Relaxed structures from a DFT study of interstitial Zn in ZrSiO4 (I41/amd)

They can include metastable forms and reference structures, such as a clean host or a free molecule. Learned potentials proposed many of the starting structures, and made any amorphous part.

A periodic cell (O64Si16ZnZr16, charge -2), relaxed in HSE06 with forces of up to 0.11 eV/Å left:
97
Lattice="6.6226 -6.6226 5.988 6.6226 6.6226 5.988 -6.6226 -6.6226 5.988" pbc="T T T"
O -1.228 -1.66 2.637
O 1.2 -1.632 2.697
Si -0.042 -1.593 3.733
Zr 3.311 1.711 3.685
O 3.505 -2.909 3.915
O 3.346 -0.398 4.079
O -0.084 -2.783 4.828
O -0.037 -0.381 4.809
Zr 0.188 -4.971 5.264
Zn 2.188 -3.126 5.296
O 2.054 1.816 5.645
O 4.598 1.915 5.635
O -4.536 -4.983 5.67
O 4.486 -5.006 5.652
O -2.071 -4.948 5.655
Si 3.403 -0.606 5.686
O 2.058 -5.819 5.882
O 2.079 -1.475 6.313
O 4.503 -1.616 6.401
Si 3.255 -5.156 6.727
Si -3.287 -4.987 6.713
Zr 6.587 -1.659 6.738
Si 3.35 1.43 6.67
Zr 6.637 4.957 6.744
Zr -0.064 -1.612 6.762
O 6.601 -3.75 7.137
O 6.563 0.437 7.148
O -0.111 -6.193 7.192
O 6.611 -6.186 7.153
O 0.045 -3.73 7.172
O 6.689 2.875 7.175
O -3.292 -6.183 7.798
O 3.213 -3.854 7.772
O -3.314 -3.752 7.787
O 3.353 2.739 7.8
O 3.475 -6.272 7.913
O 3.296 0.4 8.053
Zr 3.314 -8.419 8.206
Si -0.012 -4.963 8.227
Si 6.613 -4.961 8.217
Si 6.63 1.645 8.235
Zr -3.27 -8.345 8.289
Zr 3.318 -1.726 8.348
O -1.163 -8.249 8.616
O -1.203 -1.662 8.647
O 7.817 -1.649 8.642
O 1.242 -8.272 8.676
O 1.218 -1.659 8.662
O 5.4 -1.706 8.689
O 1.206 -5.019 9.294
O 7.842 -4.952 9.27
O -1.221 -4.905 9.298
O 5.415 -4.923 9.301
O 7.875 1.565 9.271
O 5.454 1.668 9.332
Si 0 -8.271 9.731
Zr 3.319 -5.06 9.705
Si 6.625 -1.661 9.744
Si 0.007 -1.648 9.735
Zr 9.951 1.668 9.68
Zr 3.359 1.621 9.757
O 3.309 -9.523 10.142
O 9.905 -2.863 10.098
O 9.999 -0.501 10.089
O 3.312 -7.108 10.176
O 3.301 -2.936 10.17
O 3.325 -0.515 10.233
O -0.015 -9.487 10.806
O -0.061 -7.06 10.812
O 0.043 -2.86 10.803
O 6.628 -2.878 10.805
O 6.61 -0.468 10.821
O 0.005 -0.436 10.807
Zr -0.017 -11.586 11.22
Si 3.289 -8.32 11.229
Zr -0.024 -4.942 11.212
Zr 6.655 -4.923 11.226
Si 9.932 -1.673 11.214
Si 3.315 -1.735 11.282
O 2.084 -5.046 11.609
O 4.536 -5.028 11.614
O 2.064 -8.315 12.289
O 4.504 -8.298 12.313
O 8.741 -1.808 12.316
O 2.082 -1.706 12.326
O 4.547 -1.744 12.322
O 11.165 -1.68 12.273
Si 3.308 -5.031 12.668
Zr 6.636 -1.631 12.726
O 6.653 -6.171 13.161
O 6.601 -3.734 13.162
O 3.313 -6.243 13.744
O 3.294 -3.807 13.696
Zr 3.292 -8.283 14.226
Si 6.648 -4.947 14.232
O 5.43 -4.997 15.296
O 7.838 -4.937 15.328

A periodic cell (O64Si16ZnZr16, charge -3, net moment 1 μB), relaxed in HSE06:
97
Lattice="6.6226 -6.6226 5.988 6.6226 6.6226 5.988 -6.6226 -6.6226 5.988" pbc="T T T"
O 1.203 -1.787 2.707
O -1.226 -1.652 2.694
Zr 3.332 1.702 3.688
Si -0.002 -1.706 3.767
O 3.253 -2.788 4.095
O 3.313 -0.384 4.128
O 0.006 -0.485 4.831
O -0.005 -2.906 4.861
Si 3.296 -1.615 5.205
Zr 0.119 -5.004 5.299
O 4.515 -4.552 5.391
O -2.025 -4.977 5.579
O -4.394 -4.871 5.605
O 2.258 -5.049 5.681
O 4.525 1.626 5.739
O 2.087 1.651 5.651
O 2.093 -1.678 6.304
O 4.517 -1.626 6.28
Si 3.635 -5.069 6.726
Zr 6.627 -1.647 6.725
Si -3.119 -5.025 6.824
Zr -0.009 -1.699 6.758
Si 3.277 1.633 6.753
Zr 6.561 4.964 6.767
O 5.355 -5.803 7.036
O 0.181 -6.225 7.117
O -0.116 -3.807 7.174
O 6.59 -3.68 7.18
O 6.66 0.427 7.177
O 6.651 2.863 7.174
Zn -4.957 -6.307 7.487
O 3.134 -6.225 7.849
O 3.429 -3.808 7.796
O -3.272 -3.669 7.786
O 3.269 0.4 7.813
O 3.28 2.855 7.827
O -2.035 -5.794 7.932
Si 6.428 -5.033 8.144
Zr -3.247 -8.287 8.207
Zr 3.296 -8.276 8.247
Si -0.327 -5.069 8.242
Zr 3.318 -1.696 8.211
Si 6.64 1.646 8.247
O -1.156 -8.323 8.641
O 5.399 -1.641 8.642
O 1.25 -8.305 8.671
O 1.217 -1.675 8.666
O -1.204 -1.626 8.693
O 7.837 -1.639 8.656
O 1.052 -5.051 9.287
O 5.414 1.642 9.283
O 7.847 1.653 9.34
O 5.337 -4.977 9.39
O 7.705 -4.89 9.351
O -1.201 -4.543 9.58
Si 0.033 -8.27 9.732
Zr 3.189 -5.003 9.671
Si 6.615 -1.66 9.718
Zr 9.949 1.713 9.718
Si 0.016 -1.614 9.767
Zr 3.334 1.653 9.769
O 3.355 -9.471 10.145
O 3.305 -2.904 10.112
O 9.868 -2.846 10.143
O 3.309 -0.481 10.135
O 3.3 -7.06 10.174
O 9.98 -0.423 10.17
O 0.065 -9.468 10.814
O -0.044 -7.045 10.788
O 6.588 -2.854 10.807
O -0.004 -0.384 10.846
O 6.633 -0.441 10.782
O 0.066 -2.785 10.88
Si 3.321 -8.279 11.238
Zr 6.599 -4.974 11.187
Zr -0.015 -4.911 11.236
Si 3.311 -1.699 11.202
Si 9.905 -1.649 11.225
Zr -0.016 -11.542 11.273
O 2.084 -4.971 11.617
O 4.519 -4.982 11.673
O 2.096 -8.262 12.297
O 4.536 -8.258 12.314
O 2.1 -1.754 12.262
O 4.538 -1.658 12.271
O 8.69 -1.681 12.287
O 11.099 -1.705 12.314
Si 3.292 -4.98 12.709
Zr 6.638 -1.653 12.711
O 6.662 -6.223 13.139
O 6.654 -3.768 13.126
O 3.273 -6.198 13.78
O 3.272 -3.764 13.78
Zr 3.309 -8.268 14.23
Si 6.654 -4.99 14.199
O 5.406 -4.996 15.213
O 7.844 -4.974 15.3

A periodic cell (O64Si16ZnZr16, charge -4), relaxed in HSE06:
97
Lattice="6.6226 -6.6226 5.988 6.6226 6.6226 5.988 -6.6226 -6.6226 5.988" pbc="T T T"
Zn 1.647 0.329 1.537
O -1.205 -1.626 2.697
O 1.193 -2.139 2.764
Zr 3.331 1.697 3.677
Si 0.017 -1.763 3.772
O 3.3 -2.789 4.106
O 3.29 -0.385 4.144
O 0.076 -0.507 4.8
O -0.073 -2.919 4.913
Si 3.304 -1.619 5.214
Zr 0.105 -5.013 5.311
O 4.528 -4.564 5.377
O -4.362 -4.691 5.512
O -2.032 -5.003 5.582
O 2.081 1.661 5.645
O 2.258 -5.037 5.688
O 4.516 1.614 5.73
O 2.096 -1.706 6.307
O 4.516 -1.606 6.295
Si 3.648 -5.059 6.716
Zr 6.631 -1.637 6.718
Si 3.271 1.635 6.746
Si -3.182 -5.007 6.796
Zr -0.006 -1.706 6.767
Zr 6.611 4.942 6.826
O 5.348 -5.783 7.042
O 0.165 -6.231 7.126
O -0.123 -3.81 7.191
O 6.525 -3.616 7.221
O 6.667 0.423 7.178
O 6.621 2.834 7.154
O 3.136 -6.214 7.846
O 3.44 -3.802 7.797
O -3.264 -3.642 7.778
O 3.256 0.4 7.8
O 3.284 2.861 7.815
O -2.057 -5.769 7.943
Si 6.441 -5.025 8.121
Zr -3.335 -8.276 8.219
Zr 3.306 -8.261 8.24
Si -0.353 -5.074 8.245
Zr 3.322 -1.687 8.216
Si 6.647 1.639 8.252
O -1.174 -8.312 8.634
O 1.245 -8.311 8.674
O 1.222 -1.667 8.67
O -1.194 -1.611 8.708
O 5.393 -1.606 8.66
O 7.842 -1.634 8.66
O 1.047 -5.052 9.281
O 7.737 -4.886 9.321
O 5.417 1.645 9.283
O 5.36 -4.989 9.39
O 7.845 1.621 9.353
O -1.205 -4.533 9.587
Si 0.015 -8.272 9.727
Zr 3.19 -4.993 9.663
Si 6.619 -1.66 9.72
Zr 9.961 1.717 9.713
Si 0.029 -1.598 9.787
Zr 3.326 1.679 9.757
O 3.416 -9.428 10.11
O 3.319 -2.895 10.109
O 3.29 -0.47 10.142
O 3.294 -7.037 10.173
O 9.881 -2.849 10.153
O 9.98 -0.426 10.174
O 0.049 -9.457 10.82
O -0.053 -7.036 10.776
O 6.594 -2.866 10.796
O 6.637 -0.453 10.797
O 0.087 -2.786 10.878
O 0.03 -0.373 10.866
Si 3.332 -8.263 11.23
Zr 6.606 -4.99 11.172
Zr -0.017 -4.906 11.231
Si 3.316 -1.692 11.205
Si 9.919 -1.65 11.234
Zr 0.04 -11.539 11.359
O 2.087 -4.962 11.605
O 4.522 -4.989 11.67
O 2.1 -8.266 12.28
O 4.543 -8.226 12.313
O 2.105 -1.781 12.259
O 4.539 -1.66 12.271
O 8.696 -1.68 12.291
O 11.114 -1.694 12.324
Si 3.291 -4.982 12.704
Zr 6.624 -1.664 12.72
O 6.668 -6.228 13.109
O 6.651 -3.774 13.112
O 3.247 -6.21 13.762
O 3.258 -3.771 13.772
Zr 3.315 -8.264 14.235
Si 6.635 -5.001 14.187
O 5.354 -5.027 15.139
O 7.83 -4.98 15.276

A periodic cell (O64Si16ZnZr16, charge -4, net moment 2 μB), relaxed in HSE06 with forces of up to 0.12 eV/Å left:
97
Lattice="6.6226 -6.6226 5.988 6.6226 6.6226 5.988 -6.6226 -6.6226 5.988" pbc="T T T"
O 1.2 -1.853 2.698
O -1.229 -1.642 2.688
Zr 3.309 1.686 3.679
Si 0.003 -1.698 3.751
O 3.26 -2.79 4.101
O 3.334 -0.388 4.157
O 0.032 -0.476 4.816
O -0.016 -2.894 4.859
Si 3.307 -1.626 5.216
Zr 0.115 -4.997 5.297
O 4.522 -4.553 5.38
O -4.385 -4.725 5.54
O -2.023 -4.996 5.573
O 2.265 -5.046 5.685
O 2.093 1.639 5.673
O 4.538 1.609 5.758
O 2.099 -1.692 6.309
O 4.523 -1.639 6.296
Si 3.659 -5.07 6.721
Zr -0.008 -1.699 6.743
Zr 6.63 -1.67 6.731
Si -3.155 -5.052 6.791
Si 3.288 1.623 6.761
Zr 6.576 4.997 6.75
O 5.369 -5.8 7.025
O 0.17 -6.222 7.121
O -0.129 -3.809 7.173
O 6.598 -3.695 7.196
O 6.673 0.412 7.187
O 6.65 2.852 7.16
Zn -4.966 -6.299 7.484
O 3.142 -6.222 7.846
O 3.441 -3.809 7.795
O -3.282 -3.686 7.776
O 3.273 0.39 7.819
O 3.283 2.853 7.824
O -2.053 -5.796 7.943
Zr -3.265 -8.263 8.217
Zr 3.306 -8.27 8.237
Si -0.348 -5.07 8.246
Si 6.468 -5.063 8.184
Zr 3.319 -1.698 8.22
Si 6.646 1.647 8.241
O -1.155 -8.319 8.648
O 1.253 -8.308 8.677
O 1.212 -1.694 8.657
O 7.835 -1.652 8.665
O -1.212 -1.643 8.67
O 5.397 -1.633 8.652
O 1.046 -5.047 9.282
O 5.419 1.646 9.279
O 7.849 1.66 9.341
O 5.335 -4.993 9.399
O 7.703 -4.722 9.433
O -1.211 -4.548 9.587
Si 0.035 -8.275 9.739
Zr 3.196 -4.998 9.671
Si 6.612 -1.652 9.728
Si 0.003 -1.63 9.75
Zr 9.953 1.713 9.714
Zr 3.329 1.67 9.768
O 3.393 -9.444 10.116
O 3.325 -2.895 10.107
O 9.877 -2.848 10.139
O 3.288 -7.046 10.177
O 3.281 -0.477 10.151
O 9.972 -0.428 10.16
O 0.058 -9.472 10.82
O -0.039 -7.05 10.795
O 6.542 -2.821 10.842
O -0.031 -0.391 10.804
O 6.646 -0.424 10.779
O 0.054 -2.791 10.868
Si 3.322 -8.274 11.228
Zr 6.608 -4.953 11.191
Zr -0.018 -4.91 11.241
Si 3.309 -1.699 11.215
Si 9.9 -1.651 11.219
Zr 0.005 -11.566 11.291
O 2.086 -4.964 11.613
O 4.516 -4.976 11.679
O 2.098 -8.273 12.29
O 4.537 -8.252 12.303
O 2.111 -1.845 12.269
O 8.682 -1.684 12.281
O 11.09 -1.695 12.308
O 4.539 -1.641 12.279
Si 3.289 -4.978 12.713
Zr 6.628 -1.647 12.722
O 6.663 -6.234 13.137
O 6.654 -3.769 13.132
O 3.259 -6.211 13.769
O 3.281 -3.772 13.793
Zr 3.304 -8.289 14.223
Si 6.647 -5 14.195
O 5.392 -5.012 15.192
O 7.842 -4.985 15.284

A periodic cell (O64Si16ZnZr16, charge +2), relaxed in DD-RSH-CAM with forces of up to 0.12 eV/Å left:
97
Lattice="6.6226 -6.6226 5.988 6.6226 6.6226 5.988 -6.6226 -6.6226 5.988" pbc="T T T"
O -1.204 -1.701 2.646
O 1.226 -1.531 2.639
Si 0.001 -1.621 3.731
Zr 3.37 1.696 3.776
O 3.341 -0.453 4.132
O 3.339 -2.866 4.174
O 0.052 -2.838 4.789
O -0.027 -0.41 4.799
Zr 0.028 -4.945 5.22
Si 3.318 -1.634 5.246
O 4.504 -4.957 5.647
O -2.067 -4.866 5.596
O 2.106 1.659 5.618
O 2.103 -4.967 5.662
O 4.521 1.677 5.658
O -4.534 -5.043 5.842
O 2.103 -1.633 6.309
O 4.525 -1.632 6.316
Si 3.306 -4.954 6.746
Si -3.18 -4.857 6.726
Zr 0.003 -1.643 6.735
Zr 6.622 -1.63 6.741
Si 3.297 1.665 6.724
Zr 6.462 4.829 6.674
O -0.02 -6.164 7.15
O 6.537 -3.715 7.131
O 6.625 0.448 7.145
O 6.639 2.849 7.144
O 6.446 -6.132 7.182
O 0.004 -3.744 7.15
Zn -4.966 -6.493 7.477
O 3.332 -6.164 7.819
O -3.134 -6.132 7.786
O -3.225 -3.714 7.837
O 3.308 -3.744 7.818
O 3.301 0.465 7.807
O 3.292 2.874 7.801
Si 0.006 -4.954 8.223
Si 6.493 -4.858 8.243
Zr 3.307 -1.643 8.233
Si 6.629 1.639 8.229
Zr -3.15 -8.416 8.293
Zr 3.29 -8.262 8.256
O 1.231 -8.252 8.649
O 7.825 -1.646 8.647
O -1.161 -8.302 8.665
O 5.404 -1.653 8.663
O -1.213 -1.632 8.653
O 1.208 -1.633 8.66
O 7.846 -5.042 9.128
O -1.193 -4.957 9.32
O 1.209 -4.967 9.305
O 5.415 1.665 9.282
O 7.837 1.653 9.303
O 5.38 -4.867 9.372
Si 0.05 -8.275 9.74
Zr 3.283 -4.946 9.749
Si -0.006 -1.635 9.724
Si 6.62 -1.649 9.729
Zr 9.923 1.626 9.746
Zr 3.333 1.666 9.688
O 3.321 -7.063 10.149
O 3.278 -9.49 10.157
O 9.902 -2.861 10.154
O 3.261 -2.838 10.178
O 3.339 -0.41 10.168
O 9.92 -0.442 10.155
O 0.031 -9.484 10.802
O 0.014 -7.064 10.801
O -0.028 -2.867 10.795
O 6.656 -2.867 10.799
O -0.029 -0.453 10.837
O 6.613 -0.44 10.807
Zr -0.059 -11.549 11.191
Si 3.314 -8.271 11.227
Zr 0.013 -4.997 11.207
Si 9.884 -1.652 11.216
Si 3.311 -1.621 11.236
Zr 6.6 -4.958 11.271
O 2.097 -4.969 11.654
O 4.519 -4.957 11.674
O 2.11 -8.269 12.309
O 4.531 -8.276 12.292
O 4.516 -1.7 12.321
O 11.095 -1.68 12.292
O 8.703 -1.63 12.307
O 2.085 -1.532 12.327
Si 3.306 -4.983 12.727
Zr 6.643 -1.64 12.702
O 6.634 -6.158 13.149
O 6.642 -3.748 13.155
O 3.309 -6.175 13.811
O 3.294 -3.773 13.812
Zr 3.314 -8.251 14.212
Si 6.637 -4.957 14.232
O 7.828 -4.963 15.337
O 5.413 -4.945 15.298

A periodic cell (O64Si16ZnZr16, charge +1, net moment 1 μB), relaxed in DD-RSH-CAM with forces of up to 0.17 eV/Å left:
97
Lattice="6.6226 -6.6226 5.988 6.6226 6.6226 5.988 -6.6226 -6.6226 5.988" pbc="T T T"
Zn 1.657 -0.012 2.296
O 1.098 -1.806 2.686
O -1.274 -1.697 2.662
Si -0.108 -1.719 3.77
Zr 3.427 1.737 3.788
O 3.365 -2.877 4.196
O 3.252 -0.412 4.154
O -0.015 -0.445 4.764
O -0.073 -2.889 4.861
Zr 0.014 -4.985 5.241
Si 3.295 -1.63 5.231
O -2.083 -4.91 5.62
O 2.107 1.679 5.635
O 2.113 -4.96 5.657
O 4.543 -4.994 5.67
O -4.525 -4.947 5.702
O 4.526 1.669 5.666
O 2.082 -1.657 6.305
O 4.509 -1.601 6.306
Si 3.32 -4.958 6.734
Si -3.259 -4.869 6.707
Zr 6.611 -1.632 6.728
Si 3.297 1.662 6.734
Zr 6.55 4.858 6.687
Zr -0.01 -1.666 6.752
O 0.006 -6.168 7.145
O 6.545 -3.724 7.12
O 6.612 2.83 7.134
O 6.637 -6.167 7.247
O 0.007 -3.753 7.173
O 6.635 0.438 7.156
O 3.323 -6.163 7.814
O -3.187 -6.071 7.795
O -3.27 -3.696 7.811
O 3.318 -3.745 7.802
O 3.293 0.454 7.804
O 3.302 2.868 7.806
Zr -3.146 -8.445 8.225
Zr 3.293 -8.268 8.234
Si 0.02 -4.968 8.226
Si 6.51 -4.853 8.231
Zr 3.303 -1.65 8.23
Si 6.622 1.636 8.236
O -1.095 -8.237 8.631
O 7.817 -1.671 8.647
O 1.267 -8.271 8.664
O 5.4 -1.661 8.657
O -1.214 -1.644 8.657
O 1.201 -1.639 8.659
O 7.818 -4.959 9.23
O -1.175 -4.96 9.327
O 1.217 -4.978 9.307
O 5.377 -4.891 9.34
O 5.408 1.646 9.292
O 7.82 1.653 9.319
Si 0.064 -8.27 9.732
Zr 3.287 -4.958 9.729
Si 6.613 -1.666 9.726
Si -0.007 -1.642 9.729
Zr 9.928 1.645 9.736
Zr 3.319 1.665 9.714
O 3.3 -9.487 10.156
O 3.311 -7.061 10.153
O 3.262 -2.857 10.153
O 9.934 -2.849 10.165
O 3.308 -0.43 10.155
O 9.916 -0.434 10.151
O 0.019 -9.485 10.792
O 0.03 -7.066 10.811
O -0.015 -2.871 10.797
O 6.644 -2.885 10.794
O -0.019 -0.451 10.829
O 6.617 -0.459 10.803
Zr -0.001 -11.57 11.188
Si 3.304 -8.273 11.225
Zr 0.026 -4.993 11.224
Si 3.285 -1.644 11.229
Si 9.913 -1.632 11.226
Zr 6.602 -4.965 11.26
O 2.099 -4.997 11.639
O 4.517 -4.992 11.657
O 2.092 -8.281 12.297
O 4.519 -8.262 12.295
O 4.534 -1.707 12.261
O 11.131 -1.652 12.285
O 2.07 -1.613 12.307
O 8.714 -1.64 12.298
Si 3.304 -5.034 12.718
Zr 6.634 -1.65 12.716
O 6.628 -6.171 13.132
O 6.625 -3.762 13.143
O 3.298 -6.236 13.787
O 3.275 -3.876 13.818
Zr 3.301 -8.262 14.215
Si 6.623 -4.969 14.218
O 5.416 -4.975 15.294
O 7.825 -4.971 15.303

A periodic cell (O64Si16ZnZr16), relaxed in DD-RSH-CAM with forces of up to 0.13 eV/Å left:
97
Lattice="6.6226 -6.6226 5.988 6.6226 6.6226 5.988 -6.6226 -6.6226 5.988" pbc="T T T"
Zn 1.486 0.049 2.14
O -1.172 -1.656 2.671
O 1.189 -2.369 2.848
Si 0.011 -1.811 3.775
Zr 3.402 1.722 3.768
O 3.248 -0.431 4.136
O 3.414 -2.874 4.194
O 0.09 -0.489 4.742
O -0.168 -2.904 4.949
Si 3.312 -1.635 5.226
Zr 0 -4.99 5.253
O 4.494 -4.95 5.627
O -2.097 -4.927 5.621
O 2.101 1.673 5.624
O 2.087 -4.954 5.665
O -4.533 -4.933 5.72
O 4.509 1.652 5.654
O 2.099 -1.68 6.301
O 4.514 -1.575 6.309
Si 3.305 -4.957 6.725
Si -3.259 -4.868 6.719
Zr 6.625 -1.577 6.704
Si 3.292 1.663 6.729
Zr -0.005 -1.672 6.756
Zr 6.657 4.872 6.785
O 6.412 -5.963 7.138
O 6.522 -3.59 7.141
O 6.585 2.808 7.109
O -0.007 -6.168 7.158
O 0.002 -3.756 7.204
O 6.634 0.453 7.155
O 3.315 -6.158 7.809
O -3.17 -6.063 7.806
O -3.264 -3.682 7.811
O 3.322 -3.746 7.789
O 3.286 0.459 7.807
O 3.301 2.869 7.805
Zr -3.341 -8.398 8.226
Zr 3.329 -8.268 8.23
Si 0.009 -4.974 8.242
Si 6.446 -4.748 8.215
Zr 3.32 -1.649 8.222
Si 6.63 1.65 8.243
O -1.19 -8.252 8.626
O 1.226 -8.266 8.644
O -1.193 -1.619 8.674
O 1.221 -1.635 8.659
O 5.412 -1.617 8.665
O 7.842 -1.637 8.665
O 7.78 -4.903 9.183
O -1.189 -4.958 9.335
O 1.214 -4.983 9.31
O 7.819 1.567 9.333
O 5.408 1.665 9.293
O 5.356 -4.854 9.362
Si 0.005 -8.262 9.704
Zr 3.279 -4.966 9.73
Si 6.628 -1.652 9.731
Zr 3.314 1.657 9.72
Zr 9.92 1.661 9.735
Si 0.022 -1.631 9.751
O 3.328 -7.065 10.14
O 3.347 -2.877 10.102
O 3.323 -9.483 10.154
O 9.957 -2.848 10.173
O 3.3 -0.449 10.173
O 9.947 -0.433 10.168
O 0 -9.47 10.772
O 0.004 -7.048 10.783
O 0.01 -2.88 10.777
O 6.649 -2.886 10.787
O 6.608 -0.465 10.828
O 0.045 -0.436 10.844
Zr -0.035 -11.554 11.194
Si 3.32 -8.266 11.226
Zr 0.014 -4.954 11.231
Zr 6.608 -4.984 11.237
Si 3.335 -1.7 11.207
Si 9.95 -1.634 11.249
O 2.11 -4.985 11.643
O 4.527 -5 11.665
O 2.099 -8.263 12.285
O 4.516 -8.227 12.315
O 2.129 -1.861 12.255
O 4.542 -1.693 12.279
O 8.731 -1.644 12.307
O 11.147 -1.64 12.328
Si 3.312 -5.007 12.723
Zr 6.617 -1.66 12.727
O 6.64 -6.176 13.119
O 6.629 -3.773 13.133
O 3.299 -6.202 13.8
O 3.318 -3.831 13.819
Zr 3.315 -8.241 14.233
Si 6.631 -4.978 14.212
O 5.422 -4.995 15.285
O 7.836 -4.968 15.293

A periodic cell (O64Si16ZnZr16, charge -1, net moment 1 μB), relaxed in DD-RSH-CAM:
97
Lattice="6.6226 -6.6226 5.988 6.6226 6.6226 5.988 -6.6226 -6.6226 5.988" pbc="T T T"
O 1.25 -1.753 2.634
O -1.176 -1.679 2.704
Si 0.101 -1.83 3.747
Zr 3.306 1.622 3.719
O 3.303 -2.908 4.145
O 3.303 -0.489 4.127
O 0.054 -3.027 4.788
O 0.024 -0.6 4.806
Zr -0.005 -5.139 5.173
Si 3.304 -1.692 5.206
O -4.491 -4.967 5.635
O -2.083 -4.984 5.639
O 2.094 -5.045 5.641
O 4.507 -4.997 5.64
O 2.129 1.603 5.648
O 4.541 1.627 5.654
O 2.105 -1.683 6.289
O 4.518 -1.675 6.263
Si -3.293 -4.987 6.715
Si 3.303 -5.009 6.719
Zr 0.003 -1.703 6.736
Zr 6.614 -1.67 6.723
Si 3.328 1.63 6.714
Zr 6.663 4.999 6.695
O 6.644 -3.783 7.045
O -0.026 -6.207 7.113
O 6.684 -6.148 7.124
O 6.661 0.451 7.095
O -0.01 -3.787 7.154
O 6.62 2.869 7.156
O -3.28 -6.21 7.77
O 3.334 -6.224 7.788
O -3.288 -3.779 7.79
O 3.29 -3.77 7.767
O 3.305 0.436 7.79
O 3.311 2.851 7.773
Zr -3.278 -8.308 8.207
Zr 3.246 -8.338 8.196
Si -0.053 -5.001 8.199
Zr 3.346 -1.634 8.189
Si 6.635 1.629 8.197
Si 6.578 -4.835 8.324
O 7.799 -1.805 8.623
O -1.219 -1.69 8.648
O 1.207 -1.668 8.627
O 5.394 -1.485 8.552
O -1.215 -8.285 8.654
O 1.208 -8.285 8.651
O 1.12 -5.06 9.295
O -1.253 -5.004 9.278
O 7.928 -4.99 9.27
O 5.417 1.624 9.261
O 7.845 1.575 9.27
Zn 5.163 -6.414 9.36
O 5.902 -3.655 9.39
Si -0.01 -8.298 9.723
Zr 3.155 -4.783 9.744
Si 6.537 -1.995 9.68
Si 0.004 -1.686 9.704
Zr 3.312 1.642 9.716
Zr 9.951 1.617 9.709
O 3.294 -9.526 10.131
O 3.355 -7.128 10.134
O 3.309 -2.734 10.101
O 9.933 -0.482 10.124
O 9.948 -2.89 10.164
O 3.317 -0.375 10.164
O 6.517 -0.605 10.728
O -0.001 -9.512 10.77
O -0.001 -7.092 10.793
O 0.025 -2.893 10.781
O 0.014 -0.485 10.789
O 7.038 -2.815 11.072
Si 3.315 -8.332 11.22
Zr -0.006 -4.989 11.214
Zr 6.693 -4.831 11.188
Si 9.963 -1.669 11.222
Si 3.327 -1.586 11.217
Zr 0.02 -11.615 11.251
O 4.55 -4.942 11.597
O 2.104 -4.942 11.664
O 2.107 -8.295 12.284
O 4.529 -8.342 12.279
O 4.532 -1.691 12.286
O 11.184 -1.678 12.289
O 2.122 -1.639 12.286
O 8.798 -1.592 12.348
Si 3.354 -4.986 12.695
Zr 6.65 -1.668 12.713
O 6.624 -6.217 13.126
O 6.602 -3.779 13.207
O 3.342 -6.212 13.754
O 3.35 -3.79 13.787
Zr 3.276 -8.319 14.214
Si 6.618 -5.028 14.22
O 5.412 -5.042 15.299
O 7.84 -5.009 15.286

A periodic cell (O64Si16ZnZr16, charge -2), relaxed in DD-RSH-CAM with forces of up to 0.15 eV/Å left:
97
Lattice="6.6226 -6.6226 5.988 6.6226 6.6226 5.988 -6.6226 -6.6226 5.988" pbc="T T T"
O -1.222 -1.662 2.638
O 1.191 -1.63 2.699
Si -0.046 -1.585 3.734
Zr 3.312 1.712 3.683
O 3.499 -2.912 3.901
O 3.35 -0.402 4.085
O -0.089 -2.76 4.832
O -0.036 -0.376 4.802
Zr 0.191 -4.976 5.263
Zn 2.155 -3.118 5.259
O 2.059 1.822 5.64
O 4.591 1.897 5.632
O -4.537 -4.983 5.674
O 4.477 -5.008 5.654
O -2.097 -4.947 5.652
Si 3.392 -0.616 5.687
O 2.063 -5.762 5.93
O 2.083 -1.487 6.309
O 4.501 -1.598 6.406
Si -3.296 -4.985 6.715
Zr 6.589 -1.66 6.733
Si 3.342 1.434 6.671
Zr 6.635 4.957 6.745
Si 3.29 -5.17 6.756
Zr -0.071 -1.608 6.764
O 6.597 -3.757 7.137
O 6.563 0.441 7.141
O -0.113 -6.19 7.197
O 6.608 -6.177 7.154
O 0.046 -3.737 7.171
O 6.685 2.865 7.174
O -3.298 -6.171 7.803
O 3.228 -3.871 7.773
O -3.316 -3.757 7.788
O 3.35 2.734 7.793
O 3.504 -6.282 7.923
O 3.297 0.41 8.061
Zr 3.315 -8.426 8.209
Si -0.009 -4.964 8.224
Si 6.613 -4.959 8.217
Si 6.625 1.638 8.229
Zr -3.267 -8.342 8.291
Zr 3.321 -1.719 8.353
O -1.159 -8.251 8.617
O 7.81 -1.659 8.636
O 1.234 -8.279 8.676
O -1.195 -1.656 8.651
O 1.212 -1.661 8.666
O 5.408 -1.698 8.695
O 1.202 -5.013 9.292
O -1.211 -4.904 9.295
O 5.425 -4.921 9.301
O 7.837 -4.946 9.266
O 7.867 1.546 9.256
O 5.456 1.666 9.324
Si 0 -8.273 9.728
Zr 3.324 -5.063 9.713
Si 6.63 -1.664 9.743
Si 0.009 -1.648 9.737
Zr 9.95 1.666 9.664
Zr 3.361 1.619 9.76
O 3.309 -9.516 10.143
O 9.913 -2.857 10.099
O 9.973 -0.507 10.097
O 3.309 -7.114 10.184
O 3.304 -2.93 10.172
O 3.321 -0.527 10.232
O -0.018 -9.479 10.805
O -0.05 -7.067 10.805
O 0.037 -2.853 10.804
O 6.625 -2.872 10.803
O 6.639 -0.482 10.823
O 0.005 -0.445 10.809
Zr -0.016 -11.585 11.219
Si 3.29 -8.321 11.231
Zr -0.024 -4.943 11.208
Zr 6.657 -4.919 11.222
Si 9.935 -1.678 11.213
Si 3.314 -1.736 11.282
O 2.094 -5.046 11.607
O 4.528 -5.03 11.611
O 2.074 -8.32 12.29
O 4.496 -8.3 12.315
O 8.751 -1.789 12.314
O 2.092 -1.712 12.328
O 4.536 -1.739 12.322
O 11.158 -1.681 12.27
Si 3.309 -5.034 12.665
Zr 6.637 -1.627 12.727
O 6.652 -6.164 13.164
O 6.604 -3.743 13.161
O 3.316 -6.239 13.739
O 3.303 -3.816 13.689
Zr 3.288 -8.285 14.226
Si 6.648 -4.946 14.232
O 5.438 -4.993 15.294
O 7.829 -4.94 15.329
